With DFT-PBEsol, we obtain for CsGaSeTe (Pmm2, No. 25) a mean atomic volume of 38.2 Å³/atom.

Calculations on A-lanthanum oxide (biaxially strained by -1.6% in the (0001) plane) with PET-OMAD-S (machine-learned potential) (remark: doubtful: it relaxed to a cell whose proportions differ from the given one's by over 8%) yield a mean atomic volume of 15.7 Å³/atom. Experiment gives unstrained La2O3 (Ia-3) a volume of 18.62 Å³/atom (diffraction).